- Mg₃CuGa₃Ge₂ (P6̄2m): MACE-MPA-0 (machine-learned potential) elastic constant C44 22.67 GPa, Poisson's ratio (Hill average) 0.354, longitudinal speed of sound in a polycrystal 4.070 km/s, transverse speed of sound in a polycrystal 1.936 km/s, elastic Debye temperature 247.5 K
- SrTi₂Pt₂ (I4/mmm): HSE06 hybrid DFT density of states within about 0.2 eV of the Fermi level 0.505 states/eV per atom
- BiSBr (P3m1): RS-DDH+SOC theoretical smallest direct gap 1.716 eV; vs expt.: BiSBr (Pnma): smallest direct gap = 1.97 eV (nanostructure, diffuse reflectance)
- TiTaW₄ (Cmmm): HSE06 hybrid DFT lowest optical phonon at the zone centre (negative if imaginary) 147.0 cm⁻¹
- CdAt2 (I-42d): r2SCAN meta-GGA density 6.344 g/cm³, mean distance to the nearest neighbour 2.907 Å, lattice constant a 6.648 Å, lattice constant c 12.61 Å, mean distance from Cd to its 4 nearest neighbours 2.907 Å
- ordered Sn₀.₁₂₅Ge₀.₈₇₅ (I4̄2m): DFT (PBEsol) density of states within about 0.2 eV of the Fermi level 0.033 states/eV per atom
- MgZnGa₄O₈ (R3m): r2SCAN+D3(BJ)-ATM volume 10.2 Å³ per atom
- CaPbMo2O8 (I-4): r2SCAN meta-GGA hole mass (harmonic mean over directions) 1.799 m_e
- Ag₂CdSnS₂Se₂ (Fmm2): r2SCANh theoretical band gap 0.92 eV
- Cd4SbAs3Br4 (Cm): rVV10 density 5.226 g/cm³, mean distance to the nearest neighbour 2.658 Å, lattice constant a 9.432 Å, lattice constant b 8.139 Å, lattice constant c 9.915 Å, β of the conventional cell 111.3 °
- Zn6Se5S (P31m): r2SCAN+D3(BJ) electron effective mass 0.14 electron masses
- TiNb₃V₂Bi₂ (I4mm): HSE06 hybrid DFT density of states within about 0.4 eV of the Fermi level 0.495 states/eV per atom, highest zone-centre vibration of the computed cell 267.4 cm⁻¹, energy of mixing from Ti2VBi and Nb2VBi in the P4/mmm structure -8.906 meV/atom
- SrCuIn₂Ge (I4mm): HSE06 hybrid DFT theoretical band gap 0.00 eV
- K₆Ag₂IBr₃ (C2): PET-MAD-S 1.6 (machine-learned potential) shear modulus (Hill average) 6.83 GPa, Young's modulus (Hill average) 17.15 GPa, Poisson's ratio (Hill average) 0.256, longitudinal speed of sound in a polycrystal 2.683 km/s, transverse speed of sound in a polycrystal 1.537 km/s, elastic Debye temperature 149.7 K
- SrCaRh4Sn4 (Cmmm), +3% uniaxial strain along [001]: TM density of states within about 0.2 eV of the Fermi level 0.487 states/eV per atom
- TaNb₂W₃ (P4/mmm): DFT (PBEsol) density of states within about 0.4 eV of the Fermi level 0.702 states/eV per atom
- TiO₂-B, [001]–[010] shear strain: +2.25%: DFT-LDA energy relative to the unstrained cell 1.070 meV/atom, shear stress 1.324 GPa
- MgZn₄SeTe₄ (Imm2): r2SCAN meta-GGA electron effective mass 0.14 electron masses
- Hf₂H₄SeS₃ (Cm): HSE06+D3(BJ) (remark: doubtful) hole mass (harmonic mean over directions) 0.347 m_e
- Pb₃S₂Se (P4/mmm): r2SCAN meta-GGA lattice constant a 4.276 Å, lattice constant c 18.13 Å, density 7.661 g/cm³, mean distance to the nearest neighbour 2.997 Å
- Hf₃ZrCN₃ (Pm3̄m), ε_biax = +0.8% in the (110) plane: r2SCAN+SOC density of states within about 0.2 eV of the Fermi level 0.273 states/eV per atom
- V₅Pd (Cmmm): r2SCAN meta-GGA (remark: without LO-TO splitting) highest zone-center phonon 292 cm⁻¹
- SrCaPt2Mg (Imm2): HISS+SOC theoretical band gap 0.00 eV
- MgCdPbZnSe4 (I-4): HSE06 hybrid DFT theoretical band gap 1.96 eV